Simulation summary

r2SCAN+rVV10 predicts that lanthanum oxyiodide (#129) has an average volume per atom of 26.3 Å³/atom. In experiments on it, the volume is 26.12 Å³/atom (diffraction).
r²SCAN predicts that PdTl₂ intermetallic (#164) has an average volume per atom of 25.4 Å³/atom. Experiment gives PdTl2 (I4/mcm) a volume of 21.58 Å³/atom (diffraction).